Simulation summary

ordered Lu2W1.5Mo1.5O12 [P2_12_12, No. 18] by DFT (r2SCAN) → net spin moment 0.00 μB per atom
KBF4 [R3m] by DFT (r2SCAN) → atomic volume 14.0 Å³ per atom [measured: KBF4 (Pnma): volume = 13.97 Å³/atom (diffraction)]